Calculated properties

Sr₂Co₂O₅ (Pmc2₁) / r2SCAN+U / calculated VBM–CBM gap 1.43 eV
KTl₂MoF₆ (Fm3̄m) / r²SCAN / atomic volume 18.5 Å^3/atom; vs experimental value: volume = 18.09 Å³/atom (diffraction)